Simulation summary

| Crystal | Symmetry | Case | Theory | Remark | Result | experiment |
|---|---|---|---|---|---|---|
| rhombohedral CaAl$_2$HfO$_6$ | R32, rhombohedral | at 12 GPa | HSE06 | - | calculated band gap E$_g$ 5.65 eV | - |
| W2MoCrN4 | P-3m1 | - | PBEsol | doubtful; without LO-TO splitting | highest optical phonon frequency at Γ 640 cm-1 | - |
| Al2NP | R3m | -2% biaxial strain in the (0001) plane | PBE+D3(BJ) | - | a-axis length 3.376 angstrom; cell length c 17.53 angstrom; density ρ 2.849 g/cm³; avg. NN distance r$_{NN}$ 2.012 angstrom; minimum distance from Al to its nearest neighbors 1.897 angstrom; d$_{max}$ from Al to its first coordination shell 2.018 angstrom | - |
| rhombohedral Li$_2$TaNbO$_6$ | R3, rhombohedral | -1.2% biaxial strain in the (0001) plane | PBE | - | calculated band gap E$_g$ 4.10 eV | - |
| orthorhombic W$_3$Nb$_2$ | Fmmm, orthorhombic | - | r2SCAN | - | calculated band gap E$_g$ 0.00 eV | - |
| CsCl-type iron monoaluminide | - | - | r2SCAN | - | mean density of states in a window of roughly ±0.2 eV centred on E$_F$ 1.419 states/eV per atom; mean Fermi speed 2.942 10⁵ m/s; spin polarisation in the vicinity of the Fermi level -71.05 %; largest on-site spin moment 2.017 Bohr magnetons | ordered moment 0 μB (for Fe) |
| Ti2SiGe | P2/m | - | PBE | - | a-axis length 2.875 angstrom; cell length b 3.791 angstrom; cell length c 5.759 angstrom; density ρ 5.288 g/cm³; avg. NN distance r$_{NN}$ 2.622 angstrom; conventional unit-cell parameter β 100.5 deg | - |
| monoclinic In$_2$GaAlAs$_4$ | Pm, monoclinic | +1% biaxial strain in the (001) plane | PBE | - | cell volume per atom 26.9 Å³/atom | - |
| Hf7NbC4 | R3m | - | SevenNet-l3i5 (machine-learned potential) | - | G$_H$ 53.75 GPa; Young's modulus (Voigt–Reuss–Hill average) 142.6 GPa; elastic stiffness coefficient c$_{11}$ 218.6 GPa; elastic stiffness coefficient c$_{12}$ 103.7 GPa; elastic stiffness coefficient c$_{13}$ 93.39 GPa; elastic stiffness coefficient c$_{33}$ 216.9 GPa | - |
| rhombohedral PbFe$_2$TiO$_6$ | R3, rhombohedral | - | MACE-MPA-0 (machine-learned potential) | - | bulk elastic modulus 155 GPa | - |
| aluminium arsenide (AlAs) | - | on the lattice of AlP | GW (G0W0@PBE) | - | calculated band gap E$_g$ 1.91 eV | unstrained AlAs (zincblende, F-43m): band gap 2.15 eV (298 K) |
| cubic cadmium gallium sulfide (CdGa$_2$S$_4$) | Fd$\bar{3}$m, cubic | - | optB88-vdW | - | lowest ω$_{opt}$(Γ) (< 0 if imaginary) 92.74 cm-1 | - |
| monoclinic Mg$_5$ZnS$_6$ | C2/m, monoclinic | +2% uniaxial strain along [100], other dimensions held | PBEsol | - | calculated band gap E$_g$ 1.71 eV | - |
| trigonal HfSSe | P$\bar{3}$m1, trigonal | at 8 GPa | LDA | - | lowest ω$_{opt}$(Γ) (< 0 if imaginary) 44.41 cm-1 | - |
| wurtzite cadmium monoxide | - | - | PBEsol | - | cell volume per atom 16.3 Å³/atom | CdO (Fm-3m): volume 12.94 Å³/atom (diffraction) |
| demicheleite-(I) (bismuth thioiodide) | - | - | PBEsol+D3 | - | harmonic mean of the directional hole effective masses 0.438 m₀ | - |
| TiO2 | P3121 | - | PBE | - | a-axis length 5.756 angstrom; cell length c 6.326 angstrom; density ρ 2.192 g/cm³; avg. NN distance r$_{NN}$ 1.822 angstrom; minimum nearest-neighbour distance for Ti 1.822 angstrom | TiO2 (rutile, P42/mnm): density 4.2 g/cm³ (specific gravity) |
| monoclinic Ge$_5$SnN$_8$ | Pm, monoclinic | - | PBE | - | density ρ 5.252 g/cm³; avg. NN distance r$_{NN}$ 1.867 angstrom; a-axis length 8.198 angstrom; cell length b 3.170 angstrom; cell length c 8.284 angstrom; conventional unit-cell parameter β 119.3 deg | - |
| tetragonal bismuth iron oxide | - | - | PBEsol | - | calculated band gap E$_g$ 0.47 eV | - |
| Co2GeSi | P21 | +1% uniaxial strain along [100] | CHGNet 0.3.0+D3(BJ) (machine-learned potential) | - | cell volume per atom 11.2 Å³/atom | - |
| hexagonal Ti$_2$AlN | P6$_3$/mmc, hexagonal | -2% biaxial strain in the (0001) plane | BLYP | - | calculated band gap E$_g$ 0.00 eV | unstrained Ti2AlN (MAX phase, P63/mmc): band gap 0 eV (a metal, no gap) |
| monoclinic Cd$_6$S$_5$Se | Cm, monoclinic | +1% biaxial strain in the (001) plane | PBEsol | - | strain energy per atom 0.891 meV atom⁻¹; ⟨σ$_∥$⟩ (tension positive) 0.672 GPa | - |
| monoclinic YScTa$_2$O$_8$ | P2, monoclinic | +0.5% biaxial strain in the (001) plane | PBEsol | - | cell volume per atom 12.2 Å³/atom | - |
| AgCuIn | I4mm | - | r2SCAN | - | cell volume per atom 16.9 Å³/atom | - |